DFT results

Experiment gives Ni2Si (P63/mmc) a density of 7.91 g/cm³ (θ, hexagonal, high-temperature) and a = 3.805, c = 4.89 Å (θ (Ni2In type)). DFT (r2SCAN) predicts that θ-Ni2Si in P63/mmc has a volumetric mass density of 7.559 g/cm^3, a mean nearest-neighbour (NN) spacing of 2.311 Å, an a-axis lattice constant of 3.872 Å, a length of lattice vector c of 4.923 Å and an avg. NN distance at the Si site (11 neighbors) of 2.449 Å.
MACE-MPA-0 (machine-learned potential) gives In2SSe2 in P-6m2 a ΔHf of -0.32 eV per atom.
DFT (r2SCAN) predicts that HfNbTi2Si4 in Pmmm (P = 6 GPa) has a largest Nb–ligand distance in the first coordination shell of 2.952 Å and a ΔV/V of -4.236 %.
DFT (PBEsol) gives Fe2PtPd3Ni2 in Amm2 (uniaxially strained by +3.6% along [010], zero transverse strain) a mean nearest-neighbour (NN) spacing of 2.591 Å, a smallest first-neighbour distance of palladium of 2.594 Å and a largest Pd–ligand distance in the first coordination shell of 2.814 Å.
PBE+D3(BJ) gives ordered W0.5Mo0.5S2 in P-6m2 a volume per atom of 17.3 Å³/atom.
DFT (PBEsol) predicts that Co2Ni in P-3m1 has a mean density of states in a window of roughly ±0.2 eV centred on EF of 0.930 states/eV per atom, a mean magnitude of the group velocity on the Fermi surface of 3.391 10⁵ m/s, a spin polarization near the Fermi level of -67.60 % and a maximum spin magnetic moment on a single atom of 1.693 μ_B.
In the lab, MnAlGe (P4/nmm) shows a volume of 15.15 Å³/atom (diffraction). PET-OMat-S (machine-learned potential) predicts that Cu2Sb-type MnAlGe has a volume per atom of 14.9 Å³/atom.
DFT (PBE) predicts that Li3Fe3NbO8 in R-3m (+1.5% uniaxial strain along [0001]) has a maximum spin magnetic moment on a single atom of 3.865 μ_B, a strain energy Es of 0.729 meV per atom and a stress along the uniaxial loading direction (positive for tension) of 1.868 GPa.
Experimentally, GaAs (F-43m) has a shear modulus of 46.6 GPa and a Young's modulus of 117 GPa. GFN1-xTB (tight binding) predicts that ZB GaAs has a Hill-averaged shear modulus GH of 29.75 GPa, a Young's modulus (Voigt–Reuss–Hill average) of 75.78 GPa and an energy relative to wurtzite of -4.92 meV per atom.
AM05 predicts that CoNiP2 in P4/mmm has a mean density of states in a window of roughly ±0.2 eV centred on EF of 0.640 states/eV per atom and a mean magnitude of the group velocity on the Fermi surface of 3.906 10⁵ m/s.
When unstrained CdSnO3 (ilmenite, R-3) is measured, the band gap is 3.07 eV. HSE06@PBE gives ilmenite CdSnO3 in R-3 (-0.5% biaxial strain parallel to (0001)) a theoretical direct gap Eg,dir of 2.783 eV.
DFT (LDA) predicts that a two-dimensional structure of SnS2 (biaxially strained in plane by +3%) (remark: without LO-TO splitting) has a maximum zone-center phonon frequency (no LO-TO splitting) of 339 1/cm.